1. 3R β-CCuNS in R3m, No. 160, Sb(C) defect, substitution level 1/8: AK13 (remark: doubtful) calculated widest gap near the Fermi level 1.019 eV [expt.: undoped CCuNS (beta, hexagonal (rhombohedral), R3m): band gap = 3.6 eV (powder, UV-visible absorption)]
2. Ag2BiInS4 in Pmn21, Hg substituting for In, 1 in 4: BEEF-vdW (remark: doubtful: the moment doesn't fit the electron count, so bands are partly filled on this k-mesh) calculated widest gap near the Fermi level 1.284 eV, calculated gap between filled and empty levels 0.000 eV
3. alpha-GeSe in Pnma, No. 62, Te(Ge) defect, substitution level 1/16: PBEsol calculated widest gap near the Fermi level 0.400 eV, calculated gap between filled and empty levels 0.400 eV [expt.: undoped GeSe (Pnma): band gap = 1.0 eV (single crystal, optical absorption)]
4. MgCd3SeTe3 in R3m, neutral Te vacancy (site 2 of 3), 32-atom cell: DD-r2SCANH calculated widest gap near the Fermi level 1.979 eV, calculated gap between filled and empty levels 1.979 eV
5. α-O2Te, Cd(Te) defect, substitution level 1/16: r2SCANh calculated widest gap near the Fermi level 2.812 eV, calculated gap between filled and empty levels 0.203 eV [expt.: undoped O2Te (α, P41212): optical gap = 3.75 eV]
6. Cd3Mg3S2Se4 in P3m1, No. 156, neutral Se(S) defect (next to 4 Mg), 36-atom host supercell: RS-DDH calculated widest gap near the Fermi level 2.458 eV, calculated gap between filled and empty levels 2.458 eV
7. Ag2HO4P in P3112, No. 151, Hg(Ag) defect (5-fold site), substitution level 1/6: MGGAC calculated widest gap near the Fermi level 1.658 eV, calculated gap between filled and empty levels 0.000 eV
8. Al2CaO4 in P21/m, No. 11, Zn(Ca) defect, substitution level 1/4: HSE06 calculated widest gap near the Fermi level 5.660 eV, calculated gap between filled and empty levels 5.660 eV
9. LaO4P in P21/c, No. 14: r2SCANh calculated widest gap near the Fermi level 6.845 eV, calculated gap between filled and empty levels 6.845 eV [expt.: band gap = 8.7 eV]
10. Li2ZnGeS4 in Pc: DSH calculated widest gap near the Fermi level 4.748 eV, calculated gap between filled and empty levels 4.748 eV [expt.: band gap = 3.49 eV (β, monoclinic)]
11. TiS2 in I41/amd: GFN1-xTB (tight binding) calculated widest gap near the Fermi level 0.276 eV, calculated gap between filled and empty levels 0.276 eV [expt.: TiS2 (CdI2 type, P-3m1): band gap = 0.3 eV (single crystal)]
12. Hg2LiS4Tl in I-42m, No. 121, Cl(S) defect, substitution level 1/16: HSE06 calculated widest gap near the Fermi level 1.016 eV, calculated gap between filled and empty levels 0.000 eV
13. Ga5In2Sb7 in P1, No. 1: HSE06 calculated widest gap near the Fermi level 0.673 eV, calculated gap between filled and empty levels 0.673 eV
14. c-BN, Pb(B) defect, substitution level 1/27: DD-PBE0 calculated widest gap near the Fermi level 3.834 eV, calculated gap between filled and empty levels 1.141 eV, net spin moment of the cell 0.999 μB, largest spin moment on one atom 0.171 μB [expt.: undoped BN (zincblende, F-43m): band gap = 6.4 eV (300 K)]
15. CuH4O4P2 in P21/c, No. 14, neutral H(i) defect, 44-atom host supercell: HISS calculated widest gap near the Fermi level 1.748 eV, calculated gap between filled and empty levels 1.370 eV, net spin moment of the cell 3 μB, largest spin moment on one atom 0.830 μB
16. Sr3P2 in P-3m1: AK13 calculated widest gap near the Fermi level 1.949 eV, calculated gap between filled and empty levels 1.949 eV
17. geikielite (MgO3Ti) in R-3, No. 148, Ir(Ti) defect, substitution level 1/8: MVS calculated widest gap near the Fermi level 1.693 eV, calculated gap between filled and empty levels 0.653 eV [expt.: undoped MgO3Ti (geikielite, R-3): band gap = 3.7 eV]
18. BiMnNbO5 in P1, No. 1, Sn(Bi) defect, substitution level 1/4: HSEsol calculated widest gap near the Fermi level 2.528 eV, calculated gap between filled and empty levels 2.528 eV, net spin moment of the cell 1 μB, largest spin moment on one atom 4.361 μB
19. chalcopyrite As2SiZn: B3PW91 calculated widest gap near the Fermi level 2.213 eV, calculated gap between filled and empty levels 2.213 eV [expt.: band gap = 1.7 eV]
20. AgCNS in Pnnm, No. 58, Se(N) defect, 12.5% Se doping: MS-B86bl calculated widest gap near the Fermi level 1.169 eV, calculated gap between filled and empty levels 1.169 eV [expt.: AgCNS (C2/c): band gap = 3.4 eV (powder, nanostructure, diffuse reflectance)]
21. chalcopyrite P2SnZn, Bi(P) defect, 25% Bi doping: N12 calculated widest gap near the Fermi level 0.215 eV, calculated gap between filled and empty levels 0.215 eV [expt.: undoped P2SnZn (I-42d): band gap = 1.45 eV (298 K)]
22. Mg2SSe5Zn4 in P3m1, No. 156, Al(Zn) defect (site 4 of 4), 25% Al doping: HSE06 (remark: doubtful: the moment doesn't fit the electron count, so bands are partly filled on this k-mesh) calculated widest gap near the Fermi level 1.472 eV, calculated gap between filled and empty levels 0.000 eV, net spin moment of the cell 0.778 μB, largest spin moment on one atom 0.161 μB
23. CoB2O4 in C2/c: HISS (remark: not the ground state) calculated widest gap near the Fermi level 5.523 eV, calculated gap between filled and empty levels 5.523 eV, largest spin moment on one atom 2.725 μB
24. Br3CsIn in R-3, No. 148, neutral In(i) defect, 30-atom host supercell: MVS calculated widest gap near the Fermi level 0.659 eV, calculated gap between filled and empty levels 0.000 eV
25. CuC4N2H4Cl2, neutral C(N) defect in a sheet, 26-atom host supercell: HSE12 (remark: doubtful) calculated widest gap near the Fermi level 2.912 eV
26. Tl3CO3F in P63/m, In substituting for Tl, 1 in 12: DD-r2SCANH calculated widest gap near the Fermi level 3.479 eV, calculated gap between filled and empty levels 3.479 eV
27. BaF6Sn in Fm-3m, No. 225, neutral V(F) defect, 32-atom host supercell: HSE12 calculated widest gap near the Fermi level 4.064 eV, calculated gap between filled and empty levels 2.370 eV, net spin moment of the cell 1 μB, largest spin moment on one atom 0.418 μB
28. ordered Ga0.25Al0.75Sb in P3m1, No. 156: B1WC calculated widest gap near the Fermi level 1.194 eV, calculated gap between filled and empty levels 1.194 eV
29. CaH6LuNa in P-6, No. 174, neutral Na(Ca) defect, 54-atom host supercell: HSE06 calculated widest gap near the Fermi level 4.242 eV, calculated gap between filled and empty levels 0.000 eV
30. FO7Ta3 in Cmmm, No. 65: mBJ calculated widest gap near the Fermi level 3.758 eV, calculated gap between filled and empty levels 3.758 eV
31. orthorhombic CuGeO3 in Pmma, B substituting for Ge, 1 in 8: revPBE0 (remark: not the ground state) calculated widest gap near the Fermi level 2.787 eV, calculated gap between filled and empty levels 0.000 eV, net spin moment of the cell 7 μB, largest spin moment on one atom 0.755 μB [expt.: undoped CuGeO3 (Pmma): optical gap = 3.5 eV (roughly, at an unstated temperature, from the absorption edge)]
32. SnSSe in R3m: r2SCAN+D3(BJ) calculated widest gap near the Fermi level 0.920 eV, calculated gap between filled and empty levels 0.920 eV [expt.: SnSSe (alloy, P-3m1): band gap = 1.59 eV (nanostructure, diffuse reflectance)]